Computed values

Compound	Space group	Case	Method	Average volume per atom [Å³/atom]	measured
monoclinic AgAu4Sb	C2/m	-	DFT-PBEsol	18.1	-
rhombohedral SnMnTl4F12	R-3m	-	DFT-PBEsol	17.2	-
tetragonal WSbBi	I4/mmm	+1.6% strain applied along the [001] axis	r²SCAN+rVV10	26.0	-
cubic AuFe4Mo	F-43m	-2% equibiaxial strain in (001)	MACE-MPA-0 (machine-learned potential)	12.5	-
triclinic Zr2HfS5Te	P1	+2% equibiaxial strain in (001)	rev-vdW-DF2	24.8	-
tetragonal In2ZnNb3	P4/mmm	under an applied pressure of 6 GPa	DFT-PBEsol	17.1	-
orthorhombic As2S3	Pnma	-	r²SCAN+D3(BJ)	21.8	As2S3 (P21/c): volume 23.38 Å³/atom (diffraction)
orthorhombic NiMn5	Amm2	+2% strain applied along the [010] axis	SevenNet-0 (machine-learned potential)	11.0	-